YInS2 (space group R-3m) by optB88-vdW => elastic constant C13 29.50 GPa, elastic constant C33 87.09 GPa, elastic constant C44 24.06 GPa, polycrystalline Poisson's ratio ν (Hill average) 0.265, vL (polycrystal) 4.375 km s⁻¹, vt (polycrystal) 2.473 km s⁻¹
ZnCN2 (space group No. 166) by r2SCAN => calculated VBM–CBM gap 2.51 eV [measured: ZnCN2 (I-42d): band gap 4.32 eV (indirect gap)]
Pt4AgTi5 (space group No. 47) by BLYP => electronic density of states near the Fermi level (within about 0.4 eV) 1.073 states/eV per atom
Zn3AsCl2I (space group No. 6), at the lattice parameters of Zn3PCl2I by r2SCAN => lowest zone-center optical phonon frequency (negative if imaginary) 42.85 cm^-1, average ε∞ 4.758, long-wavelength index of refraction (isotropic average) 2.181
AgCuSb (space group No. 216), -4.5% biaxial strain in (001), no Poisson relaxation by HSE06 => lowest zone-center optical phonon frequency (negative if imaginary) 118.0 cm^-1
Ni (space group No. 223) by PBEsol => electronic density of states near the Fermi level (within about 0.2 eV) 1.999 states/eV per atom, degree of spin polarisation around EF -79.61 %, largest atomic spin magnetic moment 0.620 μB [measured: Ni (Fm-3m): ordered moment 0.6 μB (for Ni, reduced to saturation at 0 K)]
AlBNSb (space group No. 25) by HSE06 (remark: without LO-TO splitting) => ω_max(Γ) 855 cm^-1
Ta3Ti3N4 (space group No. 99) by HSE06 => electronic density of states near the Fermi level (within about 0.2 eV) 0.422 states/eV per atom
NaAlPoTe (space group No. 46) by PBEsol (remark: doubtful) => average ε∞ 9.213, long-wavelength index of refraction (isotropic average) 3.035
Bi3S3O2 (space group I4/mmm), +2.4% biaxial strain in the (001) plane, other dimensions held by r²SCAN+D4 => energy relative to the unstrained structure 15.96 meV per atom, ⟨σ∥⟩ (tension positive) 4.877 GPa
delta′-Ti2N, -1% equibiaxial strain in (100) by PET-OMAD-S (machine-learned potential) => energy relative to the unstrained structure 2.538 meV per atom, ⟨σ∥⟩ (tension positive) -3.289 GPa
In4P3Sb (space group Amm2) by GFN1-xTB (tight binding) => lowest zone-center optical phonon frequency (negative if imaginary) -31.71 cm^-1
WRu3Al2 (space group P4/mmm), +2% biaxial strain in the (100) plane, other dimensions held by vdW-DF3-opt1 => electronic density of states near the Fermi level (within about 0.2 eV) 0.542 states/eV per atom
P (space group P2/m), -0.5% uniaxial strain along [010] by LDA => electronic density of states near the Fermi level (within about 0.2 eV) 0.042 states/eV per atom
KIn2 (space group Imma) by PBEsol => ΔEf -0.16 eV per atom
Rh2CuAl9 (space group No. 164) by HSE06 => lowest zone-center optical phonon frequency (negative if imaginary) 64.57 cm^-1
KLiCdO2 (space group No. 156) by PBEsol => ΔEf -1.35 eV per atom
PbHOBr (space group No. 186) by vdW-DF2 => calculated minimum vertical band gap 3.010 eV
zinc-blende BeSe (space group F-43m), +1.6% biaxial strain in the (110) plane by HSE06 => calculated minimum vertical band gap 5.037 eV [measured: unstrained BeSe (zincblende, F-43m): smallest direct gap 5.5 eV (direct gap at zone centre)]
W2GeP (space group No. 99) by PET-OMAD-S (machine-learned potential) => volume 14.4 Å3/atom
CaAgRhH6 (space group No. 216) by LMBJ => electron effective mass 0.68 m0
Cd5S3Te2 (space group No. 119) by r2SCAN => volume 29.0 Å3/atom
AgAlS2 (space group P-4m2) by r²SCAN+SOC => calculated VBM–CBM gap 2.06 eV [measured: AgAlS2 (I-42d): band gap 3.13 eV (single crystal, room-temperature gap)]
AlBN2 (space group Pmn21), -0.5% biaxial strain in the (001) plane by PET-MAD-S 1.6+D3(BJ) (machine-learned potential) => volume 7.9 Å3/atom
YPdGa2Al4 (space group No. 123) by PBEsol => volume 17.9 Å3/atom
GaAl3N4 (space group No. 12), -3% equibiaxial strain in (001) by r2SCAN (remark: doubtful: two programs disagree under PBEsol) => mean phonon thermal conductivity κph at a temperature of 300 K 33.71 W/m-K
Ta3Nb5Au2 (space group No. 38), under 8 GPa by r2SCAN (remark: without LO-TO splitting) => ω_max(Γ) 235 cm^-1
ScInN2 (space group No. 59), uniaxially strained by -3% along [001] by HSE06 => calculated VBM–CBM gap 2.98 eV
CdHgVO4 (space group No. 8) by PBEsol (remark: without LO-TO splitting) => ω_max(Γ) 820 cm^-1
Hf2SiB6 (space group No. 191) by r2SCAN => mass per unit volume 8.572 g cm⁻³, average nearest-neighbor distance 2.015 Å, lattice parameter along the a axis 5.298 Å, c lattice constant 3.586 Å, Si-site bond length averaged over the 12 nearest neighbours 2.517 Å
WPt4Al3 (space group No. 123) by EAM (force field) (remark: doubtful: it relaxed to a cell whose proportions differ from the given one's by over 8%) => lowest zone-center optical phonon frequency (negative if imaginary) 36.78 cm^-1
CdHg3STe3 (space group No. 160) by LDA => volume 31.4 Å3/atom